formula  space group  measured  theory  V/N [Å^3/atom]
Li2MgBr4  Cmmm  -  vdW-DF3-opt1  22.7
TiGeO4  No. 88  -  SevenNet-l3i5+D3(BJ) (machine-learned potential)  9.7
CsLiSO4  F-43m  CsLiSO4 (Pnma): volume 16.25 Å³/atom (diffraction)  vdW-DF2  17.7
thallium rubidium mercury telluride TlRbHgTe  No. 216  -  DFT-HSE06  36.9